Y4Zn3Sn (R-3m) by PET-OMAD-S (machine-learned potential) => second-order elastic constant C44 26.75 GPa, polycrystalline Poisson's ratio ν (Hill average) 0.299, isotropic aggregate VP 4.040 km s⁻¹, aggregate shear-wave velocity VS 2.164 km s⁻¹, Debye temperature derived from elastic moduli 253.9 K
Ca2AgInSe4 (I-42m) by PET-MAD-S 1.6 (machine-learned potential) => second-order elastic constant C44 3.90 GPa, ω_max(Γ) of the simulation cell 224.2 cm⁻¹, polycrystalline Poisson's ratio ν (Hill average) 0.448, isotropic aggregate VP 3.310 km s⁻¹, aggregate shear-wave velocity VS 1.017 km s⁻¹, Debye temperature derived from elastic moduli 109.1 K
NiCuAl2 (No. 225) by GGA-PBEsol => second-order elastic constant C44 117.3 GPa, polycrystalline Poisson's ratio ν (Hill average) 0.312, isotropic aggregate VP 6.377 km s⁻¹, aggregate shear-wave velocity VS 3.334 km s⁻¹, Debye temperature derived from elastic moduli 482.0 K
ZrHgS2 (No. 166) by PET-MAD-S 1.6 (machine-learned potential) => second-order elastic constant C44 2.11 GPa, polycrystalline Poisson's ratio ν (Hill average) 0.217
PdNi3 (R-3m) by MEAM (force field) => second-order elastic constant C44 66.44 GPa, polycrystalline Poisson's ratio ν (Hill average) 0.321, isotropic aggregate VP 5.463 km s⁻¹, aggregate shear-wave velocity VS 2.804 km s⁻¹, Debye temperature derived from elastic moduli 406.9 K
V5W4Ru (No. 123) by SevenNet-0 (machine-learned potential) => second-order elastic constant C44 16.12 GPa, polycrystalline Poisson's ratio ν (Hill average) 0.442, isotropic aggregate VP 4.637 km s⁻¹, aggregate shear-wave velocity VS 1.494 km s⁻¹, Debye temperature derived from elastic moduli 208.2 K
Ta3W4Mo2 (No. 164) by EAM (force field) => second-order elastic constant C44 112.0 GPa, polycrystalline Poisson's ratio ν (Hill average) 0.304, isotropic aggregate VP 4.994 km s⁻¹, aggregate shear-wave velocity VS 2.652 km s⁻¹, Debye temperature derived from elastic moduli 347.1 K
La3GaO (No. 123) by MACE-MPA-0 (machine-learned potential) (remark: doubtful: it relaxed to a cell whose proportions differ from the given one's by over 8%) => second-order elastic constant C44 28.67 GPa, polycrystalline Poisson's ratio ν (Hill average) 0.336, isotropic aggregate VP 3.587 km s⁻¹, aggregate shear-wave velocity VS 1.782 km s⁻¹, Debye temperature derived from elastic moduli 205.5 K
RuCo2Ni2Si10 (No. 139) by MACE-MPA-0 (machine-learned potential) => second-order elastic constant C44 77.56 GPa, polycrystalline Poisson's ratio ν (Hill average) 0.373
Nb2RhAl3 (No. 194) by PET-MAD-S 1.6 (machine-learned potential) => second-order elastic constant C44 107.0 GPa, polycrystalline Poisson's ratio ν (Hill average) 0.241, isotropic aggregate VP 6.725 km s⁻¹, aggregate shear-wave velocity VS 3.929 km s⁻¹, Debye temperature derived from elastic moduli 521.8 K
CdIn2GeAs4 (No. 121) by GGA-PBEsol => second-order elastic constant C44 37.22 GPa, polycrystalline Poisson's ratio ν (Hill average) 0.297, isotropic aggregate VP 4.145 km s⁻¹, aggregate shear-wave velocity VS 2.227 km s⁻¹, Debye temperature derived from elastic moduli 248.3 K
ordered ZnSe0.5Te0.5 (No. 122) by PET-MAD-S 1.6+D3(BJ) (machine-learned potential) => second-order elastic constant C44 36.78 GPa, polycrystalline Poisson's ratio ν (Hill average) 0.290, isotropic aggregate VP 4.036 km s⁻¹, aggregate shear-wave velocity VS 2.195 km s⁻¹, Debye temperature derived from elastic moduli 249.3 K
Ag3Cu2Al3 (No. 156) by PET-MAD-S 1.6 (machine-learned potential) => second-order elastic constant C44 34.74 GPa, polycrystalline Poisson's ratio ν (Hill average) 0.341, isotropic aggregate VP 4.561 km s⁻¹, aggregate shear-wave velocity VS 2.242 km s⁻¹, Debye temperature derived from elastic moduli 301.8 K
PtAg2Cu4 (No. 160) by MACE-MPA-0 (machine-learned potential) => second-order elastic constant C44 33.58 GPa, polycrystalline Poisson's ratio ν (Hill average) 0.347, isotropic aggregate VP 4.095 km s⁻¹, aggregate shear-wave velocity VS 1.980 km s⁻¹, Debye temperature derived from elastic moduli 272.2 K
La3GeS2 (No. 164) by PET-OMat-S (machine-learned potential) => second-order elastic constant C44 50.23 GPa, polycrystalline Poisson's ratio ν (Hill average) 0.283, isotropic aggregate VP 4.439 km s⁻¹, aggregate shear-wave velocity VS 2.440 km s⁻¹, Debye temperature derived from elastic moduli 268.7 K
VCr8 (I4/mmm) by MACE-MPA-0 (machine-learned potential) => second-order elastic constant C44 92.86 GPa, polycrystalline Poisson's ratio ν (Hill average) 0.273, isotropic aggregate VP 7.370 km s⁻¹, aggregate shear-wave velocity VS 4.120 km s⁻¹, Debye temperature derived from elastic moduli 597.0 K
Cu3Ru3Nb2 (P-3m1) by PET-OMat-S (machine-learned potential) => second-order elastic constant C44 62.55 GPa, ω_max(Γ) of the simulation cell 258.8 cm⁻¹, polycrystalline Poisson's ratio ν (Hill average) 0.329, isotropic aggregate VP 5.379 km s⁻¹, aggregate shear-wave velocity VS 2.716 km s⁻¹, Debye temperature derived from elastic moduli 372.3 K
Mg3Y3Rh2Zn (No. 189) by PET-OMAD-S (machine-learned potential) => second-order elastic constant C44 43.42 GPa, polycrystalline Poisson's ratio ν (Hill average) 0.320, isotropic aggregate VP 4.532 km s⁻¹, aggregate shear-wave velocity VS 2.333 km s⁻¹, Debye temperature derived from elastic moduli 284.0 K
VCo4Al5 (No. 123) by SevenNet-0 (machine-learned potential) => second-order elastic constant C44 92.10 GPa, polycrystalline Poisson's ratio ν (Hill average) 0.342, isotropic aggregate VP 6.715 km s⁻¹, aggregate shear-wave velocity VS 3.287 km s⁻¹, Debye temperature derived from elastic moduli 476.7 K
CoNiCu3 (No. 107) by EAM (force field) => second-order elastic constant C44 87.28 GPa, polycrystalline Poisson's ratio ν (Hill average) 0.308, isotropic aggregate VP 4.940 km s⁻¹, aggregate shear-wave velocity VS 2.602 km s⁻¹, Debye temperature derived from elastic moduli 383.5 K
LiNbO3-type zinc metatitanate (No. 161) by PET-MAD-S 1.6 (machine-learned potential) => second-order elastic constant C44 66.94 GPa, polycrystalline Poisson's ratio ν (Hill average) 0.319, isotropic aggregate VP 7.399 km s⁻¹, aggregate shear-wave velocity VS 3.811 km s⁻¹, Debye temperature derived from elastic moduli 584.8 K
lutetium phosphate (No. 125) by GGA-PBEsol => second-order elastic constant C44 120.5 GPa, polycrystalline Poisson's ratio ν (Hill average) 0.274, isotropic aggregate VP 6.413 km s⁻¹, aggregate shear-wave velocity VS 3.577 km s⁻¹, Debye temperature derived from elastic moduli 543.8 K [lab value: LuPO4 (I41/amd): Poisson's ratio 0.31 (Hill average of elastic constants measured by Brillouin scattering), longitudinal speed of sound 6.396 km/s (single crystal, Hill average of earlier measured single-crystal elastic constants), transverse speed of sound 3.35 km/s (as a Hill average, from the elastic constants), Debye temperature 495 K (as a Hill average, from the elastic constants)]
Sc2Pd4ZnIn (No. 166) by PET-OMAD-S (machine-learned potential) => second-order elastic constant C44 22.23 GPa, polycrystalline Poisson's ratio ν (Hill average) 0.400, isotropic aggregate VP 4.296 km s⁻¹, aggregate shear-wave velocity VS 1.755 km s⁻¹, Debye temperature derived from elastic moduli 233.6 K
MnNiSe3 (No. 148) by PET-OMat-S (machine-learned potential) => second-order elastic constant C44 33.84 GPa, polycrystalline Poisson's ratio ν (Hill average) 0.308, isotropic aggregate VP 4.226 km s⁻¹, aggregate shear-wave velocity VS 2.225 km s⁻¹, Debye temperature derived from elastic moduli 281.2 K